Calculated properties

Compound & Space group & Functional & Remark & Formation energy from the elements [eV atom⁻¹] & measured \\
\hline
Rb3K3OSe2 & Fmm2, orthorhombic & r²SCAN & - & -1.18 & - \\
Cu3AgGe2Se2Te4 & P1, triclinic & GGA-PBEsol & - & -0.07 & - \\
Ta2Ti3CN4 & P-6m2, hexagonal & BEEF-vdW & doubtful & -1.06 & - \\
BaMgCu2Al2 & P-3m1 & r2SCAN+SOC & - & -0.21 & - \\
Sc3CoAu2 & P4/mmm, tetragonal & HSE & - & -0.75 & - \\
Al3NPAs & P3m1, trigonal & PET-OMAD-S (machine-learned potential) & - & -0.50 & - \\
AgNaSn2F6 & R3, rhombohedral & SevenNet-0 (machine-learned potential) & - & -2.10 & - \\
Na2RbPS4 & I-42m, tetragonal & DFT-LDA & - & -1.04 & - \\
Cs2KAt3 & P-3m1, trigonal & DFT-LDA & - & -1.57 & - \\
Ni5Tl & Cmmm & BLYP & - & 0.28 & - \\
VIrSn & F-43m, cubic & DFT-LDA & - & -0.29 & - \\
Ag2YInI6 & R3, rhombohedral & DFT-LDA & - & -1.07 & - \\
TaFeCoPb & F-43m & GGA-PBEsol & - & 0.19 & - \\
CsSrTlI6 & P312, trigonal & r²SCAN & - & -1.33 & - \\
BaCdLa2O5 & Immm, orthorhombic & vdW-DF-cx & doubtful: it includes the strain energy of another functional's geometry & -2.88 & - \\
CaNi3Al2 & P6/mmm, hexagonal & MACE-MPA-0 (machine-learned potential) & - & -0.47 & - \\
FeCo4Al3 & P4/mmm, tetragonal & MACE-MPA-0 (machine-learned potential) & - & -0.46 & - \\
pyrite-type SiAs2 & Pa-3, cubic & rev-vdW-DF2 & doubtful: it includes the strain energy of another functional's geometry & 0.04 & SiAs2 (Pbam): formation enthalpy = -11.1 kJ/mol (298 K, direct synthesis drop calorimetry) \\
SrGeN2O8 & C2/m, monoclinic & r²SCAN & - & -0.85 & - \\
Cd3Hg3S2Se4 & P1, triclinic & r2SCAN+rVV10 & doubtful: it includes the strain energy of another functional's geometry & -0.48 & - \\
ordered Sn0.5Ge0.5C2 & P3m1, trigonal & GGA-PBEsol & - & 0.99 & - \\
Ca2Sn2SbP & P4mm & PET-MAD-S 1.6 (machine-learned potential) & - & -0.73 & - \\
La2RuRhGe2 & P-4m2 & GGA-PBEsol & - & -0.81 & - \\
Ca3S2Te & P-3m1, trigonal & PET-OMAD-S+D3(BJ) (machine-learned potential) & - & -2.13 & - \\